Simulation summary

YMnCuGe2 [I-4m2] | r2SCAN meta-GGA | V/N 17.4 A^3/atom
Cu15AuAl4 [P4/mmm] | r2SCAN meta-GGA | V/N 12.3 A^3/atom
LaCoBN [P4/nmm] | r2SCAN meta-GGA | V/N 12.8 A^3/atom
ordered Rb₂.₅Na₀.₅Bi [P6₃/mmc, hexagonal] | r2SCAN+rVV10 | V/N 49.9 A^3/atom
Li₂PdO₃ [C2/m, monoclinic] | r2SCAN meta-GGA | V/N 9.0 A^3/atom
half-Heusler LiGaSi | r2SCAN meta-GGA | V/N 16.5 A^3/atom [measured: volume 18.83 Å³/atom (diffraction)]
BaCrN₃ [Cmcm, orthorhombic] | r2SCAN meta-GGA | V/N 15.2 A^3/atom
Ga2AlCrO6 [R3] | r2SCAN+U | V/N 9.4 A^3/atom
Tl₃AgMo₂O₈ [P-3m1, trigonal] | r2SCAN meta-GGA | V/N 17.7 A^3/atom
ordered Hg₀.₂Cd₀.₈Po [R3m, rhombohedral] | r2SCAN+rVV10 | V/N 37.8 A^3/atom
LaY₂Ag [P4/mmm, tetragonal] | r2SCAN meta-GGA | V/N 29.6 A^3/atom
CuMgScSe₃ [P2₁/m, monoclinic] | r2SCAN meta-GGA | V/N 20.4 A^3/atom
Ac2MgMnS5 [Cmc21] | r2SCAN meta-GGA | V/N 23.2 A^3/atom
Ti₅Co₆Pd [Cmmm, orthorhombic] | r2SCAN meta-GGA | V/N 13.1 A^3/atom
ScPt₇ [Fm-3m, cubic] | r2SCAN meta-GGA | V/N 15.6 A^3/atom
K₄Ce₃BiSe₈ [R-3m, rhombohedral] | r2SCAN+rVV10 | V/N 30.8 A^3/atom
CuCd(SeO3)2 [P21/c] | r2SCAN+U | V/N 14.3 A^3/atom [measured: volume 14.13 Å³/atom (293 K, diffraction)]
Y₂Ag₃Al₅ [Ibam, orthorhombic] | r2SCAN meta-GGA | V/N 19.7 A^3/atom
Hf6AuSn2 [P-62m] | r2SCAN meta-GGA | V/N 21.5 A^3/atom
Tl₂MgF₄ [I4/mmm, tetragonal] | r2SCAN meta-GGA | V/N 16.3 A^3/atom
Tl₂BiF₅ [Immm, orthorhombic] | r2SCAN meta-GGA | V/N 21.1 A^3/atom
Mg₆NiPd₅ [Cmmm, orthorhombic] | r2SCAN meta-GGA | V/N 15.4 A^3/atom
VOs [Pm-3m, cubic] | r2SCAN meta-GGA | V/N 13.6 A^3/atom
CoAuSe₂ [R-3m, rhombohedral] | r2SCAN meta-GGA | V/N 19.7 A^3/atom